We ran DD-RSH-CAM with spin-orbit coupling on B$_{4}$LaMo in Pbam, orthorhombic and found that its theoretical bandgap difference (lowest direct − fundamental, DD-RSH-CAM) is 0.09 eV.
When the (001) surface plane of AlRhZn in I4mm, tetragonal is calculated with GGA-PBEsol, the surface energy γ is 1.2 J m⁻².
We ran HSE on AlAsGe$_{15}$Hf$_{7}$O$_{48}$ in P1, triclinic and found that its theoretical band gap is 5.3 eV.
When HfGeAs in P4/nmm is calculated with r²SCAN, the magnetic moment is 0.0 Bohr magnetons per atom.
We ran r²SCANh on Ag$_{16}$Cd$_{8}$Ge$_{7}$RuS$_{32}$ in P1, triclinic and found that its volume is 23 Å^3/atom.
We ran r²SCAN on CaCu5-type Co$_{5}$Th and found that its volumetric mass density is 10.31 g/cm3, its atomisation energy per atom is 4.96 eV/atom and its N(E$_{F}$) is 0.92 per eV per atom.
We ran r²SCAN on Ir$_{23}$La$_{6}$Nd$_{4}$ in P$\bar{3}$m1, trigonal (remark: 4f levels left out) and found that its theoretical band gap is 0.0 eV.
We ran r²SCAN on Bi$_{4}$Mo$_{8}$RbW$_{18}$ in P4/mmm, tetragonal and found that its modulus of rigidity is 59 GPa and its Young modulus is 151 GPa.
We ran r²SCAN on C$_{8}$Hf$_{2}$O$_{8}$YZr$_{10}$ in C2/m, monoclinic and found that its E$_{form}$ is -2.1 eV/atom.
When Ba4CaSi2Sb in I4/mcm is calculated with r²SCAN, the volumetric mass density is 4.27 g/cm3, the E$_{hull}$ (compound itself excluded from the hull) is 44 meV atom⁻¹, the atomisation energy per atom is 3.49 eV/atom and the N(E$_{F}$) is 0.23 per eV per atom.
In experiments on CoRh2Sb (I4/mmm), the saturation moment per atom is 0.65 μB (tetragonal D0_22 Heusler, single crystal, 2 K, magnetometry). When tetragonal CoRh$_{2}$Sb is calculated with r²SCAN, the magnetic moment is 0.6 Bohr magnetons per atom.
When GeS$_{3}$Si in P2$_{1}$/c, monoclinic is calculated with r²SCAN, the volume is 26 Å^3/atom.
When CaMn$_{2}$N$_{4}$Zn in R3m, rhombohedral is calculated with r²SCAN, the volumetric mass density is 5.42 g/cm3, the E$_{hull}$ (compound itself excluded from the hull) is 71 meV atom⁻¹ and the atomisation energy per atom is 4.19 eV/atom.
We ran r²SCAN on CoNi$_{2}$ in P6$_{3}$/mmc, hexagonal and found that its magnetic moment is 1.1 Bohr magnetons per atom.
When Cr$_{2}$Hg$_{2}$V$_{5}$ in I4/mmm, tetragonal is calculated with r²SCAN, the E$_{form}$ is 0.1 eV/atom.
We ran an optimally tuned hybrid (PBE-based, with a spin-orbit correction) on HgTe$_{3}$Zn$_{2}$ in Cc, monoclinic and found that its min. direct gap minus E$_{g}$ (optimally tuned hybrid DFT) is 0.00 eV.
When ordered Sr$_{0.5}$Ca$_{0.5}$HfO$_{3}$ in R3, rhombohedral is calculated with r²SCAN+rVV10, the volumetric mass density is 7.27 g/cm3 and the atomisation energy per atom is 7.15 eV/atom.
As measured, Be3O4Sr (P-62c) has a volume of 10.21 Å³/atom (diffraction). When Be$_{3}$O$_{4}$Sr in P$\bar{6}$2c, hexagonal is calculated with r²SCAN, the volume is 10 Å^3/atom.
We ran r²SCAN on Ir$_{2}$La$_{3}$O in C2/c, monoclinic and found that its volume is 24 Å^3/atom.
We ran r²SCAN+rVV10 on GaIrMg$_{2}$ in P6$_{3}$/mmc, hexagonal and found that its E$_{form}$ is -0.5 eV/atom.
When the (111) surface plane of Ag$_{4}$GdIr$_{3}$O$_{32}$S$_{8}$ in C2/m, monoclinic is calculated with r²SCAN (remark: perhaps lowered by a distortion), the surface energy γ is 0.6 J m⁻².
We ran r²SCAN on Ca5Si2O8F2 in P21/c and found that its volume is 14 Å^3/atom.
When LaMg$_{2}$O$_{6}$Ta in P4$_{2}$/n, tetragonal is calculated with r²SCAN, of the electrons alone, at long wavelengths, the refractive index anisotropy (Δn) is 0.051 and the refractive index n is 2.025.
We ran PBEsol, at the ground state's structure on Na11La3H8O6 in Cmmm and found that its estimated energy of the trivalent cerium 5d state below the bottom of the conduction band is 0.30 eV.
We ran HSE on RbBiO2 in C2/c and found that its E$_{form}$ is -1.3 eV/atom.
When Al$_{7}$O$_{9}$ in P$\bar{3}$, trigonal is calculated with r²SCAN (remark: with most of the surface rearranged), the elongation of the Wulff shape is 1, the ECS flatness is 1.91, the Wulff area fraction of the main facet family is 42 %, the area-weighted mean surface energy from the Wulff construction is 1.19 J m⁻², the ΔE$_{f}$ (5 nm particle) is -2.880 eV/atom and the sphericity of the equilibrium crystal shape is 0.86.
We ran r²SCAN+rVV10 on Au$_{2}$Ca$_{6}$Cs$_{2}$PbSb$_{3}$ in P4mm, tetragonal and found that its volumetric mass density is 5.32 g/cm3, its E$_{hull}$ (compound itself excluded from the hull) is 41 meV atom⁻¹, its atomisation energy per atom is 3.35 eV/atom and its N(E$_{F}$) is 0.10 per eV per atom.
When Ag$_{2}$GeHgS$_{2}$Se$_{2}$ in C2, monoclinic is calculated with r²SCAN, the magnetic moment is 0.0 Bohr magnetons per atom.
We ran r²SCAN on C$_{9}$LiNb$_{12}$S$_{6}$ in P$\bar{3}$1m, trigonal and found that its incompressibility is 105 GPa.
We ran r²SCAN on Au$_{2}$IrPt$_{2}$Ru$_{2}$ in I4/mmm, tetragonal and found that its E$_{form}$ is 0.0 eV/atom.
We ran r²SCAN+U on Li$_{2}$MgMnO$_{6}$Sc$_{2}$ in Fddd, orthorhombic and found that its magnetic moment is 0.0 Bohr magnetons per atom.
We ran r²SCAN on kesterite-type Ag$_{2}$GeS$_{4}$Zn and found that its magnetic moment is 0.0 Bohr magnetons per atom.